crystal	space group	case	method	remark	result	experiment
wurtzite GaN with Ca on 4.17% of the cation sites and Ta on 2.08% of the cation sites	-	stress-free, one quasi-random Ga45Ca2TaN48 cell	r2SCAN+rVV10	not checked against measurements	unit-cell dimension a 3.208 Å; unit-cell edge c 5.203 Å	-
CaTiO3 perovskite (2 Al_Ti + 1 O vacancy per 8 f.u.)	-	most stable configuration found, fully relaxed, P1 symmetry, pseudocubic a ≤ b ≤ c	r2SCAN+rVV10	not checked against measurements	length of lattice vector a 3.769 Å; b lattice parameter 3.778 Å; cell parameter along the c axis 3.805 Å; V_cell/Z 54.17 Å3; mean interoctahedral B–X–B bond angle 156.1 deg; maximum lattice angle deviation from 90° 0.4 deg	-
ZrO2:In (Pca2₁, 6.25% cation-site substitution, 1.56% of O sites vacant for charge balance)	-	(111) film, equibiaxial strain -2%, one SQS realization, cell contents Zr30In2O63	r2SCAN+rVV10	not checked against measurements	unit-cell dimension a 5.230 Å; unit-cell parameter b 5.035 Å; unit-cell edge c 5.069 Å	-
polar orthorhombic (Pca21) ZrO2 with Ta on 12.5% of the cation sites and compensating vacancies on 3.12% of the cation sites	-	stress-free, one quasi-random Zr27Ta4O64 cell	r2SCAN	not checked against measurements	unit-cell dimension a 5.271 Å; unit-cell parameter b 5.044 Å; unit-cell edge c 5.081 Å	-
(Zn, Zr)-codoped AlN in the rocksalt structure (12.5% and 12.5% of cation sites, respectively)	-	cell and ions relaxed to zero stress, single Al36Zn6Zr6N48 SQS cell	LDA	not checked against measurements	unit-cell dimension a 4.139 Å	-
polar Pca2₁ phase of Hf0.5Zr0.5O2 with 12.5 cat.% Ti	-	(001) film, equibiaxial strain +2%, one SQS realization, cell contents Hf14Zr14Ti4O64	r2SCAN+rVV10	not checked against measurements	unit-cell dimension a 5.340 Å; unit-cell parameter b 5.096 Å; unit-cell edge c 4.995 Å	-
layered hexagonal AlN alloyed with Sc (27.1% of the cation sublattice), flat layers imposed	-	cell and ions relaxed to zero stress, single Al35Sc13N48 SQS cell	r2SCAN+rVV10	-	unit-cell dimension a 3.404 Å; unit-cell edge c 4.253 Å	-
perovskite BaTiO3 with 5 Ca for Ba in 8 formula units	-	one quasi-random cell, stress-free, space group Pmm2, pseudocubic axes a ≤ b ≤ c	PBEsol	not checked against measurements	length of lattice vector a 3.846 Å; b lattice parameter 3.853 Å; cell parameter along the c axis 4.002 Å; V_cell/Z 59.32 Å3	-
NaTl-type LiZn	Fd-3m	-	PBEsol	-	length of lattice vector a 6.0564 Å	a = 6.209 Å
perovskite-type SrHfO3 with 1 Hf atom and 2 O atoms removed from a cell of 8 formula units	-	most stable configuration found, fully relaxed, P1 symmetry, pseudocubic a ≤ b ≤ c	PBEsol	not checked against measurements	length of lattice vector a 4.052 Å; b lattice parameter 4.052 Å; cell parameter along the c axis 4.117 Å; V_cell/Z 67.58 Å3; mean interoctahedral B–X–B bond angle 157.3 deg; maximum lattice angle deviation from 90° 1.2 deg	-
anatase TiO2 co-doped with 1 W on Ti and 2 N on O sites per 8 formula units	-	most stable configuration found, fully relaxed cell, Cm symmetry, parent anatase axes a ≤ b	r2SCAN+rVV10	not checked against measurements	length of lattice vector a 3.759 Å; b lattice parameter 3.859 Å; cell parameter along the c axis 9.505 Å; V_cell/Z 34.46 Å3; maximum lattice angle deviation from 90° 0.8 deg	-
NaSn2As2	R-3m	-	r2SCAN	without dispersion, so weakly bound layers or chains may lie too far apart	lattice parameter a (hexagonal setting) 4.029 Å; hexagonal lattice constant c 27.711 Å	-